HSE06 run on Y3LuNi4Sb4 [P-43m] finished: calculated E_gap = 0.46 eV
vdW-DF-cx run on PtOS [No. 156] finished: calculated E_gap = 0.40 eV
PBE0@PBE run on SnSSe [No. 12], free-standing 2D crystal, 2 layers finished: calculated E_gap = 2.33 eV [measured: SnSSe (alloy, P-3m1): band gap 1.59 eV (nanostructure, diffuse reflectance)]
HSE06 run on MgTe, (10-10) film, about 7 Å thick, with Se for the outermost Te finished: calculated E_gap = 2.32 eV